First-principles data

Hf₂MoIn [P4/mmm, #123] was studied in DFT (PBEsol), where its atomic volume equals 19 A^3/atom.

HgB2GeO6 [R-3] (-2.25% biaxial strain in the (11-20) plane) was studied in r2SCAN meta-GGA, where its atomic volume equals 10 A^3/atom.

Within optB88-vdW, Ru₂AgNiAl₄ [P4mm, #99] is found to have an atomic volume of 14 A^3/atom.

TiNb₂Ru₄Al [R3m, #160] (R3m order with 25% unlike pairs) was studied in DFT (PBEsol), where its atomic volume equals 15 A^3/atom.

C₂H₁₄F₄O₅SeZr [P1̄, #2] was studied in HSE06+D3(BJ), where its atomic volume equals 10 A^3/atom.

Within rev-vdW-DF2, 1T'-tantalum ditelluride [C2/m, #12] is found to have an atomic volume of 26 A^3/atom. Experimentally, it has a volume of 26.32 Å³/atom (diffraction).

Zr₆CuZn [Pm3̄, #200] was studied in r2SCAN meta-GGA, where its atomic volume equals 20 A^3/atom.

Within r2SCAN+rVV10, CClN [I4mm, #107] is found to have an atomic volume of 23 A^3/atom. Experiment gives CClN (Pmmn) a volume of 21.63 Å³/atom (diffraction).